DFT results

We ran HSE06 on BaCa2Mg (space group P4/mmm) and found that its volume is 43.1 Å³/atom.

We ran HSE06 on Zr2PdAl3 (space group R-3m) (-1.5% axial strain in the [1-100] direction) and found that its density of states within about 0.2 eV of the Fermi level is 0.603 states/eV per atom, its energy relative to the unstrained cell is 2.912 meV/atom and its uniaxial stress, positive in tension is -3.451 GPa.

We ran PBEsol+DMFT on Li2GeMoN4 (space group I-4) (-1% biaxial strain in the (001) plane) and found that its largest lasting moment of a d shell in the paramagnet is 0.075 μB and its largest instantaneous moment of a d shell is 1.655 μB.

We ran r²SCAN on MoNi5 (space group Cmmm) (at 2 gigapascals) and found that its calculated band gap is 0.00 eV.

When Ga2AlP2As (space group I-4m2) is calculated with PBEsol, the hole mass (harmonic mean over directions) is 0.216 m_e, the shear modulus (Hill average) is 47.14 GPa, the Young's modulus (Hill average) is 118.3 GPa, the elastic constant C11 is 153.0 GPa and the elastic constant C12 is 30.83 GPa.

When Na2SnZrSe4 (space group P2/m) is calculated with LDA, the volume is 23.6 Å³/atom.

When CaLi2Zn2 (space group I4/mmm) (using the CaCu2Zn2 cell parameters) is calculated with HSE06, the calculated band gap is 0.00 eV.

When Al2GeO5 (space group Cmcm) is calculated with HLE17, the mean electron mass is 0.52 m_e.

We ran PBE0 on SnPb3Te4 (space group Pm-3m) (remark: doubtful: it includes the strain energy of another functional's geometry) and found that its energy of mixing from PbTe and SnTe in the Fm-3m structure is -5.765 meV/atom.

When Ag6P2O6SeS (space group R3) is calculated with LDA, the volume is 15.7 Å³/atom.

When ordered Sn0.25Ge0.75C2 (space group P3m1) is calculated with r²SCAN, the density is 5.629 g/cm³, the mean distance to the nearest neighbour is 1.791 Å, the lattice constant a is 3.114 Å, the lattice constant c is 15.20 Å and the mean distance from the C site to its 4 nearest neighbours is 1.877 Å.

Measurements on unstrained ZrO2 (P42/nmc) find a volume of 11.16 Å³/atom (diffraction). We ran rigid-ion Morse (force field) on ZrO2 (space group P42/nmc) (+2% biaxial strain in the (100) plane) (remark: doubtful) and found that its volume is 11.3 Å³/atom.

When GeSi2 (space group Imm2) is calculated with r²SCAN, the calculated band gap is 0.74 eV.

We ran PBEsol on Zn3Al3SbAs2Se3 (space group Cm) and found that its energy of formation is -0.49 eV/atom.

We ran HSE06 on Cs4RbCuO2Te (space group P4/mmm) (applied [110]–[001] shear of +1.12%) (remark: without LO-TO splitting) and found that its top optical phonon is 603 cm-1.

We ran GLLB-SC on Sc2S2Te (space group Immm) ((100) in-plane biaxial strain of +4.5%, no out-of-plane cell relaxation) and found that its calculated band gap is 1.89 eV.

We ran PET-OMat-S (machine-learned potential) on InPS (space group P2_1/m) and found that its shear modulus (Hill average) is 28.79 GPa, its Young's modulus (Hill average) is 73.73 GPa, its Poisson's ratio (Hill average) is 0.280, its longitudinal speed of sound in a polycrystal is 4.497 km/s, its transverse speed of sound in a polycrystal is 2.485 km/s and its elastic Debye temperature is 298.2 K.

We ran LAK on Ca3Ag2Cu (space group Cmmm) and found that its density of states within about 0.2 eV of the Fermi level is 0.706 states/eV per atom.

When SrLaPt2As2 (space group P-3m1) is calculated with PBEsol, the volume is 22.5 Å³/atom.

We ran vdW-DF2 on AgH4WNS4 (space group I-4) and found that its volume is 18.6 Å³/atom.

When Mg3S2Se (space group Immm) is calculated with PBEsol+D3(BJ) (remark: without LO-TO splitting), the top optical phonon is 300 cm-1.

We ran SevenNet-0 (machine-learned potential) on Zr2Co2NiIr (space group C2/m) (remark: without LO-TO splitting) and found that its top optical phonon is 271 cm-1.

Experimentally, CO2 (Pa-3) has a volume of 14.82 Å³/atom (150 K, diffraction). We ran rVV10 on CO2 (space group P42/mnm) (remark: doubtful: two programs disagree under rVV10) and found that its volume is 14.0 Å³/atom.

When HfCo2Cu (space group P4/mmm) is calculated with rVV10, the energy of formation is -0.22 eV/atom.

When half-Heusler HfPtGe is calculated with PBEsol, the lowest optical phonon at the zone centre (negative if imaginary) is 173.0 cm⁻¹, the mean electronic relative permittivity is 16.85, the mean lattice thermal conductivity at 300 K is 18.50 W/(m K), the mean lattice thermal conductivity at 300 K with a single isotope of each element is 19.03 W/(m K), the long-wavelength refractive index (mean over directions) is 4.105 and the birefringence (extraordinary less ordinary index) is 0.000.

We ran r2SCAN+SOC on La2YHf (space group Pmmm) and found that its density of states within about 0.2 eV of the Fermi level is 1.171 states/eV per atom and its mean Fermi velocity is 3.149 10⁵ m/s.

We ran r2SCAN+D3(BJ)-ATM on NaLiSn2Br6 (space group R3) and found that its hole mass (harmonic mean over directions) is 1.032 m_e.

We ran PET-OMat-S (machine-learned potential) on YIn2GaO6 (space group P-6m2) and found that its lowest optical phonon at the zone centre (negative if imaginary) is 68.59 cm⁻¹.

Experiment gives unstrained MgO (rock salt, Fm-3m) a band gap of 7.83 eV. When h-MgO (biaxial ε_∥ = -1.5%, (11-20) plane) is calculated with HLE16, the calculated band gap is 5.38 eV.

We ran PBEsol on VNi6Bi (space group P4/mmm) (remark: without LO-TO splitting) and found that its top optical phonon is 287 cm-1.

We ran optB88-vdW on Ag3VSe4 (space group P-43m) (remark: doubtful) and found that its mean electron mass is 3.53 m_e.

We ran HSE06 on ordered Rb0.5K1.5NaAs (space group P3m1) and found that its lattice constant a is 5.362 Å, its lattice constant c is 10.80 Å, its density is 2.460 g/cm³, its mean distance to the nearest neighbour is 3.304 Å, its shortest distance from As to its first shell of neighbours is 3.096 Å and its longest distance from As to its first shell of neighbours is 3.096 Å.